Computed values

- Sc₃InN₄ (#221): DFT-PBEsol elastic Debye temperature 735.8 K
- GaSc3N4 (P4/mmm): DFT-PBE lattice constant a 3.164 Å, lattice constant c 8.896 Å
- GaAlNAs (#156), (112̄0) surface plane, 7.1 Å slab: PET-OMat-S (machine-learned potential) surface energy 0.09 J/m2
- CdZnSe₂ (#156), (112̄0) surface plane, 8.3 Å slab: HSE06@PBE electron affinity 3.78 eV
- SnGeSe2 (Pmc21), sheet, 5 layers: DFT-PBE (remark: doubtful) work function 4.83 eV
- SbNbSe4 (P2/m), sheet, 3 layers: DFT (LDA) computed band gap 0.00 eV
- MnAs (Pnma), (100) surface, 10.8 Å film: DFT-PBEsol mean distance to the nearest neighbour 2.389 Å, distance between the film's outermost nuclei 10.73 Å, shortest distance between two atoms 2.348 Å
- Mg3Al2N4 (C2/c): DFT-r2SCAN volume 10.7 Å³/atom
- zirconium germanate (#65): DFT-PBEsol bulk modulus 218 GPa [observed: ZrGeO4 (I41/a): bulk modulus 238 GPa (high-pressure angle-dispersive powder X-ray diffraction)]
- GeSi₂ (#8), neutral Si_Ge (site 3 of 3), 36-atom supercell: GFN1-xTB (tight binding) computed widest gap near the Fermi level 0.317 eV, computed gap between filled and empty levels 0.317 eV
- WMoSi₄ (#12), (100) surface plane, 3.9 Å slab: RPBE density of states within about 0.2 eV of the Fermi level 1.069 states/eV per atom
- silver bifluoride (#166), (112̄0) surface plane, 3.7 Å slab: DFT-PBEsol surface energy 0.17 J/m2
- KNaSe (#216): DFT-PBEsol bulk modulus 21 GPa
- Ga₁₀AlInP₁₀As₂ (#1), neutral Asᵢ, relative to the pure elements, supercell of 24 atoms: r2SCAN+D3(BJ)-ATM (remark: doubtful: it includes the strain energy of another functional's geometry) formation energy 3.17 eV
- YScInN3 (C2/m): PET-OMat-S+D3(BJ) (machine-learned potential) shear modulus (Hill average) 105.2 GPa, Young's modulus (Hill average) 261.5 GPa, Poisson's ratio (Hill average) 0.243
- YCl3 (C2/m): PBE+D3(BJ) hole mass (harmonic mean over directions) 1.490 m_e
- InGaS₂ (#160): PBE+D3(BJ) lowest optical phonon at the zone centre (negative if imaginary) 58.12 cm⁻¹
- BaBiO₂Cl (#63), (100) surface plane, 11.6 Å slab: DFT-PBE computed smallest direct gap 1.675 eV [observed: bulk BaBiO2Cl (Cmcm): band gap 3.71 eV (powder, UV-vis diffuse reflectance)]
- GeSiN2O (Cm), Ga substituting for Si, 1 in 6: PET-OMat-S (machine-learned potential) substitution energy 3.19 eV
- HfTiSi (Cmcm): DFT-PBEsol volume 16.7 Å³/atom
- Zr₂CSn MAX phase: DFT-PBE density of states within about 0.4 eV of the Fermi level 0.386 states/eV per atom
- Sc₂AlB₅N₈ (#8): PET-OMat-S (machine-learned potential) highest zone-centre vibration of the computed cell 1314 cm⁻¹
- zinc blende indium phosphide (#216): MACE-MPA-0 (machine-learned potential) volume 26.7 Å³/atom [observed: volume 25.27 Å³/atom (diffraction)]
- L12 TiCo₃, (111) surface plane, 4.1 Å slab: DFT-PBE magnetic moment 0.70 μB/atom